When Pb₄AuCo (I422, tetragonal) is calculated with MACE-MPA-0 (machine-learned potential), the lowest zone-centre optic mode frequency (negative when imaginary) is 12.55 1/cm.
We ran DFT (PBEsol) on Sc₂Te₃ (C2/c, monoclinic) (+1% isotropic strain within the (001) plane) and found that its lowest zone-centre optic mode frequency (negative when imaginary) is 66.15 1/cm.
We ran DFT (r2SCAN) on PdCs₂As₂ (Cmcm, orthorhombic) and found that its lowest zone-centre optic mode frequency (negative when imaginary) is 36.28 1/cm.
We ran DFT (PBEsol) on WC-type NbN (P6̄m2, hexagonal) and found that its lowest zone-centre optic mode frequency (negative when imaginary) is 526.3 1/cm.
When Hf₂InCsO₆ (P4/mmm, tetragonal) (at 9 GPa) is calculated with MACE-MPA-0 (machine-learned potential), the lowest zone-centre optic mode frequency (negative when imaginary) is -126.0 1/cm.
When GeSi₂ (I4̄m2, tetragonal) (-1% isotropic strain within the (001) plane) is calculated with DFT (PBEsol), the lowest zone-centre optic mode frequency (negative when imaginary) is 91.57 1/cm.
When CoAg (Cmmm) is calculated with PET-OMat-S (machine-learned potential), the lowest zone-centre optic mode frequency (negative when imaginary) is -58.85 1/cm.
We ran DFT (PBE) on LaH3 (Fm-3m) (+1% uniaxial strain along [110]) (remark: doubtful) and found that its lowest zone-centre optic mode frequency (negative when imaginary) is 235.8 1/cm.
We ran PET-OMAD-S (machine-learned potential) on hexagonal close-packed Re (+0.75% isotropic strain within the (0001) plane) and found that its lowest zone-centre optic mode frequency (negative when imaginary) is 114.5 1/cm.
We ran DFT (LDA) on 2H-WSe₂ and found that its lowest zone-centre optic mode frequency (negative when imaginary) is 21.45 1/cm.
When GeSn₂SiO₈ (C2/m, monoclinic) is calculated with MACE-MPA-0 (machine-learned potential), the lowest zone-centre optic mode frequency (negative when imaginary) is 125.4 1/cm.
We ran DFT (PBEsol) on YScN₂ (P3m1, trigonal) (cell parameters taken from ScInN₂) and found that its lowest zone-centre optic mode frequency (negative when imaginary) is 151.6 1/cm, its mean electronic dielectric constant ε_∞ is 6.641, its n_∞ (orientational average) is 2.577 and its n_e − n_o is 0.052.
We ran EAM (force field) on Mo₄TaTi (Amm2, orthorhombic) and found that its lowest zone-centre optic mode frequency (negative when imaginary) is 109.0 1/cm.
When hexagonal Ge2Sb2Te5 (P-3m1) (-1.6% biaxial strain in the (0001) plane) is calculated with DFT (LDA), the lowest zone-centre optic mode frequency (negative when imaginary) is 32.60 1/cm.
When akimotoite (MgSiO₃) (R3̄, rhombohedral) (uniaxially strained by +2% along [0001], zero transverse strain) is calculated with DFT (PBEsol), the lowest zone-centre optic mode frequency (negative when imaginary) is 262.6 1/cm.
We ran DFT (PBEsol) on Zn₂Hg₂S₃Se (P3m1, trigonal) and found that its lowest zone-centre optic mode frequency (negative when imaginary) is 21.63 1/cm.
We ran DFT (PBEsol) on GeSiN₂O (Cm, monoclinic) (-1.5% isotropic strain within the (100) plane) and found that its lowest zone-centre optic mode frequency (negative when imaginary) is 210.1 1/cm, its mean electronic dielectric constant ε_∞ is 3.742 and its n_∞ (orientational average) is 1.934.
We ran SevenNet-0 (machine-learned potential) on TaZrSi₄ (Amm2, orthorhombic) and found that its lowest zone-centre optic mode frequency (negative when imaginary) is 89.90 1/cm.
When CoCdF₄ (Cmmm, orthorhombic) is calculated with PET-OMat-S (machine-learned potential), the lowest zone-centre optic mode frequency (negative when imaginary) is 38.85 1/cm.
We ran GFN1-xTB (tight binding) on AlB₃As₄ (P4̄3m, cubic) and found that its lowest zone-centre optic mode frequency (negative when imaginary) is 98.88 1/cm.
When SnO₂ (P4₂/mnm, tetragonal) (cell parameters taken from RuO₂) is calculated with MACE-MPA-0 (machine-learned potential), the lowest zone-centre optic mode frequency (negative when imaginary) is -126.5 1/cm.
When InCuCo (P3m1, trigonal) is calculated with MACE-MPA-0 (machine-learned potential), the lowest zone-centre optic mode frequency (negative when imaginary) is 33.76 1/cm.
We ran DFT (r2SCAN) on SrTiO3 (P4mm) (+0.8% biaxial strain in the (001) plane) and found that its lowest zone-centre optic mode frequency (negative when imaginary) is -135.6 1/cm.
When a 2D sheet of TiZrSe₂Te₂ (strained +0.75% along both in-plane axes) is calculated with PET-MAD-S 1.6 (machine-learned potential), the lowest zone-centre optic mode frequency (negative when imaginary) is 67.30 1/cm.
We ran DFT (PBEsol) on BaAl2B2O7 (R32) (-3% biaxial strain in the (0001) plane) and found that its lowest zone-centre optic mode frequency (negative when imaginary) is -33.49 1/cm, its mean electronic dielectric constant ε_∞ is 2.553, its n_∞ (orientational average) is 1.598 and its n_e − n_o is -0.058. Measurements on unstrained BaAl2B2O7 (R32) find an electronic permittivity of 2.46 (in the basal plane, square of the refractive index at the longest measured wavelength).
When Ti₃SrBa₂O₉ (Pmm2, orthorhombic) (uniaxially strained by +2% along [010], zero transverse strain) is calculated with rigid-ion Morse (force field) (remark: doubtful), the lowest zone-centre optic mode frequency (negative when imaginary) is 98.62 1/cm.
We ran PET-OMat-S (machine-learned potential) on Ni₂Pd₃CoFe₂ (Amm2, orthorhombic) and found that its lowest zone-centre optic mode frequency (negative when imaginary) is 95.36 1/cm.
When α-WSi₂ (uniaxially strained by -3.6% along [001], zero transverse strain) is calculated with PET-MAD-S 1.6 (machine-learned potential), the lowest zone-centre optic mode frequency (negative when imaginary) is 280.4 1/cm.
When wurtzite CdTe (P6₃mc, hexagonal) (-0.8% isotropic strain within the (0001) plane) is calculated with SevenNet-l3i5+D3(BJ) (machine-learned potential), the lowest zone-centre optic mode frequency (negative when imaginary) is 21.78 1/cm.
We ran PBE+D3(BJ) on In₄TeSeS₂ (P3m1, trigonal) and found that its lowest zone-centre optic mode frequency (negative when imaginary) is 17.50 1/cm.
When HfSi5C6 (P3m1) is calculated with GFN1-xTB (tight binding), the lowest zone-centre optic mode frequency (negative when imaginary) is 47.47 1/cm.
We ran GFN1-xTB (tight binding) on CuAu-ordered In₀.₅Ga₀.₅P (P4̄m2, tetragonal) and found that its lowest zone-centre optic mode frequency (negative when imaginary) is 69.23 1/cm.